magnesium-doped c-GaN with a doping level of 10^16.5 cm⁻³, grown in 10^−1 bar of hydrogen at 1000 °C (anion share 1) and post-annealed at 900 °C by VASP (PBEsol with hybrid band edges) (remark: hydrogen from H2 or its compound with the anion, whichever gives it the lower chemical potential) → acceptor level 0.127 eV
Al2ScYO6 (space group Pmn21, No. 31) by r²SCAN → density 4.83 g/cm³, cohesive energy 6.83 eV/atom
4H-carborundum (space group P63mc, No. 186) by GGA-PBEsol → change of the gap with temperature near 300 K at a fixed lattice -0.215 meV/K, electronic permittivity in PBEsol 7.2, static permittivity in PBEsol 10.6, mean energy of the polar phonons in PBEsol 118 meV [measured: electronic permittivity 6.56 (4H, in the basal plane), static permittivity 9.7 (4H, 300 K)]
cadmium orthogermanate (space group Fddd, No. 70) by r²SCAN → volume 13 Å³ per atom [measured: Cd2GeO4 (Pnma): volume 13.54 Å³/atom (diffraction)]
BaTlOBr (space group P21/m, No. 11) by r2SCAN+rVV10 → net moment 0.0 μB per atom
thallium cadmium triiodide (space group Pnma, No. 62), Na incorporated on the Cd sublattice (Na_Cd) by r2SCAN+rVV10, against HSE06's band edges → defect's deepest level, from the nearer band edge 0.46 eV, defect's donor level, below the conduction-band bottom 2.82 eV, defect's acceptor level, above the valence-band top 0.46 eV
Pd2B2O (space group I4/mmm) by GGA-PBE → energy of formation -0.7 eV per atom
defect chalcopyrite magnesium gallium selenide by r2SCAN+rVV10 → energy of formation -0.9 eV per atom
OsTcHf2 (space group Fm-3m, No. 225), (111) facet by r²SCAN → work function 3.7 eV
Sr3Ca3IrPt2 (space group P-62m) by r²SCAN → net moment 0.0 μB per atom
Pt3In/Rh(111) system at a strain of +1.5% and a temperature of 170 °C by VASP (RPBE) → d-band centre -2.31 eV, lowest exchange energy with the second layer 0.33 eV, CO adsorption energy -0.863 eV, M-CO stretch of atop CO 474 cm⁻¹, CO coverage 0.003 ML
Ga2RbCsO4 (space group I-4, No. 82) by r²SCAN → net moment 0.0 μB per atom